(100) orthorhombic magnesium germanium nitride surface [Pna2_1], 13.7 Å thick film; PBE (remark: doubtful: it includes the strain energy of another functional's geometry); surface energy σ: 1.64 J m⁻²
tetragonal ThPTe [P4/nmm]; LDA; electronic density of states near the Fermi level (within about 0.4 eV): 0.274 states/eV per atom
(0001) alpha-quartz germanium(IV) oxide surface, 7.6 Å thick film; PBE0@PBE; computed minimum vertical band gap: 5.387 eV; vs experiment: bulk GeO2 (hexagonal, quartz type, P3121): band gap = 6.6 eV
orthorhombic TiTa2NbC4 [Cmmm], B_C center (next to 1 Nb, 4 Ta and 1 Ti), x_B = 25%; r2SCAN; electronic density of states near the Fermi level (within about 0.4 eV): 0.302 states/eV per atom
(110) B2 SiRu surface, 4.1 Å thick film; revPBE; electronic density of states near the Fermi level (within about 0.2 eV): 0.740 states/eV per atom
hexagonal ScP (scandium monophosphide) [P6_3/mmc], (11-20) surface plane, 3.7 Å thick film; PBE; electron affinity (EA): 4.11 eV
Mn2CuAl [Pmmm], (110) surface, 6.4 Å film; PBEsol; electronic density of states near the Fermi level (within about 0.2 eV): 0.863 states/eV per atom; spin polarization P close to the Fermi level: -39.67 %; largest atomic spin magnetic moment: 3.262 Bohr magnetons
ilmenite-type cobalt titanium trioxide; PBEsol; E_form: -2.12 eV/atom; vs experiment: formation enthalpy = -1207.5 kJ/mol (trigonal, 298 K)
orthorhombic ZnHgSeTe [Pmm2], V_Te^{0} center, +0.5% biaxial strain in the (100) plane ({100} in the parent tetragonal cell), 32-atom supercell, referenced to the pure elements; vdW-DF-cx (remark: doubtful: it includes the strain energy of another functional's geometry); defect formation enthalpy ΔHf: 1.97 eV
hexagonal BP (boron monophosphide) [P6_3/mmc], 2D form, 3-layer slab; PBEsol (remark: doubtful: the gap is so narrow that the bands may be crossed or inverted); computed minimum vertical band gap: 0.126 eV; vs experiment: BP (F-43m): smallest direct gap = 4.25 eV (film, photo- and electroreflectance)
trigonal TiTaNb2N4 [P3m1], Zr_Ta center, 1 out of 4; PBE; electronic density of states near the Fermi level (within about 0.4 eV): 0.320 states/eV per atom
(110) tetragonal HfZrN2 surface [P4/mmm], 6.8 Å thick film; LDA; electronic density of states near the Fermi level (within about 0.2 eV): 0.317 states/eV per atom
InAlAsSb [R3m], neutral In vacancy, 28-atom cell, from the pure elements; PET-MAD-S 1.6 (machine-learned potential); defect formation enthalpy ΔHf: 1.75 eV
(010) orthorhombic AlBN2 surface [Pmc2_1], 15.1 Å thick film; GLLB-SC; computed minimum vertical band gap: 4.578 eV
(11-20) trigonal SrZn2Sb2 surface [P-3m1], 4.5 Å thick film; r2SCAN; electron affinity (EA): 2.91 eV
tetragonal SnGeO4 [I-4m2]; PBEsol (remark: doubtful); orientationally averaged effective hole mass (harmonic average): 2.921 m_0